Task: estimate the HSE06 result for Be₂CdZnSe₄ in R3m.
Answer: calculated Eg (direct) 2.480 eV and hole effective mass (harmonic mean over directions) 0.477 m0

Task: estimate the GGA-PBEsol result for AlO in I4/mmm.
Answer: calculated Eg (direct) 3.211 eV

Q: What does MGGAC give for half-Heusler TiIrSb in F-43m?
A: The calculated Eg (direct) is 1.984 eV.
Measurements on it find a smallest direct gap of 2.4 eV (powder, diffuse reflectance).

Q: What does LDA give for wurtzite CdTe ((112̄0) plane strained biaxially by -0.75%)?
A: The calculated Eg (direct) is 0.444 eV.
As measured, CdTe (P63mc) has a band gap of 1.47 eV (film, UV-Vis absorption).

Task: estimate the BLYP result for CaCu₂SiS₄ in I4̄2m (+0.8% strain applied along the [100] axis).
Answer: calculated Eg (direct) 1.730 eV

Q: What does PBEsol+D3 give for Rb4MgP2 in R-3m?
A: The calculated Eg (direct) is 0.649 eV.

Q: What does DD-PBE0 give for CaAg₂SiSTe₃ in Cm?
A: The calculated Eg (direct) is 2.104 eV.

Task: estimate the HSE12 result for Cu₂ZnZrSe₄ in I4̄2m (shear strain of +3% between the [001] and [100] directions).
Answer: calculated Eg (direct) 2.167 eV